Computed values

* Zr₃Zn (space group No. 223): r2SCAN volume 20.6 Å³ per atom
* Ag2V3SbS6 (space group Amm2): r2SCAN volume 17.8 Å³ per atom
* Hg2Mn2SF6 (space group Fd-3m): r²SCAN+U volume 15.2 Å³ per atom [measured: volume 14.94 Å³/atom (diffraction)]
* Li₃NbS₄ (space group No. 217): r2SCAN volume 17.2 Å³ per atom
* MgAg5Ga6 (space group C2/m): r2SCAN volume 17.2 Å³ per atom
* Zn7O2(AsO6)(AsO4) (space group Imma): r2SCAN volume 10.7 Å³ per atom
* CdS (space group No. 160): r²SCAN+rVV10 volume 25.0 Å³ per atom [measured: CdS (F-43m): volume 24.81 Å³/atom (diffraction)]
* Rb₃Pm₂DyO₆ (space group No. 12): r2SCAN volume 18.0 Å³ per atom
* BaCu(TeO₃)₂ (space group No. 15): r2SCAN volume 17.9 Å³ per atom
* Sr3Ag7Sb4 (space group C2/m): r2SCAN volume 24.4 Å³ per atom
* Sc₄Bi₂SbTe (space group No. 10): r²SCAN+rVV10 volume 25.9 Å³ per atom
* LiMnHfS₄ (space group No. 74): r2SCAN volume 20.1 Å³ per atom
* PdCu₁₄Zn (space group No. 38): r2SCAN volume 11.8 Å³ per atom
* Y2AgAu (space group Fm-3m): r2SCAN volume 23.3 Å³ per atom
* K6CdPb8 (space group C2/m): r2SCAN volume 38.0 Å³ per atom
* KMn₅Cl₁₂ (space group No. 11): r²SCAN+U+rVV10 volume 24.0 Å³ per atom